Formula  Space group  Case  Method  Remark  Result  measured
Sr$_2$NiRh$_2$ intermetallic  Cmce, #64  -  r²SCAN  the magnetic order is undecided  net magnetization 0.00 μ_B/atom  -
TiNi$_2$Cu intermetallic  Pmmn, #59  (100) surface plane, slab: large  the study of adsorption in HSE06 (starting from r2SCAN's structures)  -  energy of nitrogen adsorption with the Heyd–Scuseria–Ernzerhof (HSE06) functional -0.98 eV; energy of oxygen adsorption with the Heyd–Scuseria–Ernzerhof (HSE06) functional -1.05 eV; E$_{ads}$(N) − E$_{ads}$(O) (HSE06) 0.075 eV  -
titanium tin oxide Ti$_3$Sn$_2$O$_{10}$  P-42$_1$m, #113  (110) surface plane, on: cation  r²SCAN  -  NH$_3$ adsorption energy at a metal or metalloid cation site -1.89 eV  -
Ta$_3$AsTe$_3$  P6$_3$/m, #176  (12-31) surface plane  r2SCAN+rVV10  -  work function Φ 4.55 eV  -
SmAuGe  P63mc  -  r²SCAN  4f moments left out  net magnetization 0.00 μ_B/atom  -
strontium gallium telluride SrGa$_2$Te$_4$  Cccm, #66  -  HSE06  -  theoretical E$_g$^dir 1.30 eV; theoretical band gap with SOC 0.96 eV  SrGa2Te4 (I4/mcm): band gap 0.93 eV (powder, 295 K, diffuse reflectance)
magnesium tungsten nitride Mg$_3$WN$_4$  Pmn2$_1$, #31  -  derived from HSE06, and from the study of doping limits (r2SCAN, against HSE06's band edges)  -  separation of the n-type and p-type Fermi-level pinning energies 3.95 eV  -
vanadium chromium carbide VCrC  P2$_1$2$_1$2, #18  -  r²SCAN  -  theoretical energy gap 0.00 eV  -
L10 iron palladium  P4/mmm, #123  double counting: fixed, kelvin: 600  r2SCAN+DMFT at 600 K with a fixed double counting, paramagnetic  -  band gap of the paramagnetic state from DMFT 0.0 eV; largest screened local moment along one axis from paramagnetic DMFT 2.71 Bohr magnetons; largest DMFT instantaneous on-site magnetic moment (z component) 2.88 Bohr magnetons  -
ordered W$_{0.25}$Mo$_{0.75}$Se$_2$  P-6m2, #187  (10-16) surface plane  r2SCAN+rVV10  may be polar  specific surface energy 1.19 J/m²  -
orthorhombic chromium(III) vanadate  -  (112) surface plane  r2SCAN+U+rVV10  -  specific surface energy 1.21 J/m²  -
orthorhombic zinc germanium dinitride  Pna2$_1$, #33  (210) surface plane  r2SCAN+rVV10  -  specific surface energy 2.17 J/m²  -
lutetium actinium oxide LuAcO$_3$  Pnma, #62  (001) surface plane  r²SCAN  -  specific surface energy 1.20 J/m²  -
CaLaGa intermetallic  P6$_3$/mmc, #194  -  r2SCAN+rVV10  -  modulus of elasticity in shear 30 GPa; elastic modulus 73 GPa  -
ZnCN$_2$ (zinc carbodiimide)  I-42d, #122  -  an optimally tuned hybrid with spin-orbit coupling  -  theoretical energy gap 6.01 eV  band gap 4.32 eV (indirect gap)
ZrMn3Pd12  P4/mmm  -  r²SCAN  -  surface energy for the energetically favored orientation and termination 1.45 J/m²; Φ (lowest-energy face, lowest-energy termination) 4.54 eV  -
Ge$_3$TeSe$_2$  P3m1, #156  (11-20) surface plane  r2SCAN+D4  -  specific surface energy 0.39 J/m²  -
ZrSnO4  Cmmm  -  G0W0 with the Bethe-Salpeter equation (from r2SCAN)  -  theoretical optical gap E$_{opt}$ from G_0W_0 plus the Bethe-Salpeter equation 4.16 eV; lowest direct exciton energy (G0W0+BSE) 4.16 eV; theoretical exciton binding energy E$_b$ accounted for in the optical band gap 0.28 eV  -
CsCl-type PdAl  -  -  GGA-PBEsol  -  ρ 7.87 g/cm³; energy relative to competing phases 40 meV atom⁻¹; density of states at the Fermi level 0.31 per eV per atom  density 7.812 g/cm³ (cubic, phase stable above 1128 K, X-ray)
Ti3GeO8  C222  -  r²SCAN  -  volume 11.2 Å3/atom  -
CsI7  Cmcm  -  r2SCAN+rVV10  -  net magnetization 0.00 μ_B/atom  -
W (wolfram)  Pm-3n, #223  -  r²SCAN  -  theoretical energy gap 0.00 eV  band gap 0 eV (β, a metal, no gap)
nickel indium germanide Ni$_2$InGe  P2$_1$/m, #11  -  RPBE  +0.43 eV on another face  DFT-RPBE adsorption energy E$_{ads}$ of O 0.913 eV  -
RbMo3Se3  P63/m  (10-10) surface  the study of adsorption in HSE06 (starting from r2SCAN's structures)  at this coverage  energy of hydrogen adsorption with the Heyd–Scuseria–Ernzerhof (HSE06) functional 1.07 eV; adsorption energy E$_{ads}$ of OH calculated with the HSE06 hybrid functional 0.735 eV; ΔE$_{ads}$(H) − ΔE$_{ads}$(OH) (HSE06) 0.34 eV  -
BaPt$_3$In$_2$ intermetallic  P6/mmm, #191  (20-21) surface plane  r²SCAN  -  specific surface energy 0.90 J/m²  -
zirconium nitride Zr$_3$N$_2$  Fddd, #70  (012) surface plane  r2SCAN+rVV10  -  work function Φ 3.16 eV  -
Rh$_2$Zn$_3$Sn$_2$ intermetallic  P6$_3$/mmc, #194  -  r²SCAN  -  incompressibility 125 GPa  -
KTi4S8  R-3m  -  r²SCAN  -  ρ 2.51 g/cm³; energy relative to competing phases -1 meV atom⁻¹; cohesive energy 4.92 eV/atom; density of states at the Fermi level 0.42 per eV per atom  -
In$_2$(CN$_2$)$_3$  R-3c, #167  -  the study of doping limits (r2SCAN+rVV10, against HSE06's band edges)  -  n-type Fermi-level limit below E$_C$ -0.33 eV; Fermi-level limit for hole doping, measured upward from the top of the valence band 1.37 eV  -
carlfriesite (CaTe$_3$O$_8$)  -  -  r2SCAN, at 300 K with vibrations  -  mean atomic volume at T = 300 K (r²SCAN, lattice vibrations included) 13.64 Å3/atom  volume 13.37 Å³/atom (diffraction)
HfPd$_4$In$_3$ intermetallic  I4/mmm, #139  (116) surface plane  r²SCAN  -  work function Φ 4.09 eV  -
pyroxene NaGe$_2$VO$_6$  -  -  r2SCAN+U  -  net magnetization 0.00 μ_B/atom  -